Calculated properties

PBEsol predicts that tetragonal DyCuOSe [#129] has a unit cell dimension a of 3.857 angstrom, a length of lattice vector c of 8.574 angstrom, a volumetric mass density of 8.356 g/cm^3, an average nearest-neighbor distance of 2.351 angstrom, a shortest O–X distance (X in the first shell) of 2.228 angstrom and a distance from O to its farthest first-shell neighbor of 2.228 angstrom. When it is measured, a = 3.885, c = 8.701 Å (powder X-ray diffraction).